{"formula": "RbMnZrF7", "sg": "Cmcm", "xc": "r2SCAN+U", "remark": "the magnetic order is undecided", "largest atomic moment [μB]": 4.30, "magnetisation [T]": 0.38, "lead of parallel spins over the best other order [meV per magnetic atom]": 0.0}
{"formula": "CrRhPt2", "sg": "P4/mmm", "xc": "PBE", "largest atomic moment [μB]": 2.48, "magnetisation [T]": 0.43, "size of the spin polarisation at Fermi level [%]": 44, "lead of parallel spins over the best other order [meV per magnetic atom]": 29}
{"formula": "CaLaCrO4", "sg": "Cmc2_1", "xc": "r2SCAN+U", "largest atomic moment [μB]": 2.31, "magnetisation [T]": 0.00, "lead of parallel spins over the best other order [meV per magnetic atom]": -90}
{"formula": "sodium iron arsenide", "sg": "P4/nmm", "xc": "PBE", "largest atomic moment [μB]": 2.03, "magnetisation [T]": 0.00, "size of the spin polarisation at Fermi level [%]": 0.0, "lead of parallel spins over the best other order [meV per magnetic atom]": -85, "experiment": "ordered moment 0.17 μB (for Fe)"}
{"formula": "Ca2FeO4", "sg": "I4/mmm", "xc": "r2SCAN", "remark": "the magnetic order is undecided", "largest atomic moment [μB]": 2.98, "magnetisation [T]": 0.52, "size of the spin polarisation at Fermi level [%]": 28, "lead of parallel spins over the best other order [meV per magnetic atom]": 1.7}
{"formula": "Fe2Co4SiAs", "sg": "P4/mmm", "xc": "r2SCAN", "largest atomic moment [μB]": 3.17, "magnetisation [T]": 1.63, "size of the spin polarisation at Fermi level [%]": 18, "lead of parallel spins over the best other order [meV per magnetic atom]": 191}
{"formula": "MnS2O7", "sg": "C2", "xc": "r2SCAN+U", "largest atomic moment [μB]": 4.30, "magnetisation [T]": 0.00, "lead of parallel spins over the best other order [meV per magnetic atom]": -3}
{"formula": "Cu3(NH3)4Br4", "sg": "I4/m", "xc": "r2SCAN", "remark": "the magnetic order is undecided", "largest atomic moment [μB]": 0.63, "magnetisation [T]": 0.00, "lead of parallel spins over the best other order [meV per magnetic atom]": 0.0}
{"formula": "dilithium manganese silicate", "sg": "Cm", "xc": "r2SCAN+U", "largest atomic moment [μB]": 4.00, "magnetisation [T]": 0.00, "lead of parallel spins over the best other order [meV per magnetic atom]": -76.9}
{"formula": "CaMnS2", "sg": "R-3m", "xc": "r2SCAN", "largest atomic moment [μB]": 4.43, "magnetisation [T]": 0.00, "lead of parallel spins over the best other order [meV per magnetic atom]": -8}
{"formula": "Lu2CuRuO6", "sg": "P2_1/c", "xc": "r2SCAN", "largest atomic moment [μB]": 1.14, "magnetisation [T]": 0.00, "lead of parallel spins over the best other order [meV per magnetic atom]": -14.1}
{"formula": "tetragonal spinel lithium manganese(III,IV) oxide", "xc": "r2SCAN", "largest atomic moment [μB]": 2.98, "magnetisation [T]": 1.17}
{"formula": "Ti2Cl5", "sg": "Cm", "xc": "r2SCAN+U+rVV10", "remark": "the magnetic order is undecided", "largest atomic moment [μB]": 1.41, "magnetisation [T]": 0.21, "lead of parallel spins over the best other order [meV per magnetic atom]": 0.0}
{"formula": "KFePdF6", "sg": "P312", "xc": "r2SCAN+U", "remark": "the magnetic order is undecided", "largest atomic moment [μB]": 4.09, "magnetisation [T]": 0.24, "lead of parallel spins over the best other order [meV per magnetic atom]": -7}
{"formula": "osmium(IV) oxide", "sg": "C2/m", "xc": "r2SCAN", "largest atomic moment [μB]": 0.80, "magnetisation [T]": 0.00, "size of the spin polarisation at Fermi level [%]": 0.0, "lead of parallel spins over the best other order [meV per magnetic atom]": -124}
{"formula": "Ca5SbAs2", "sg": "I4/mcm", "xc": "PBE", "largest atomic moment [μB]": 0.05, "magnetisation [T]": 0.05, "lead of parallel spins over the best other order [meV per magnetic atom]": 18}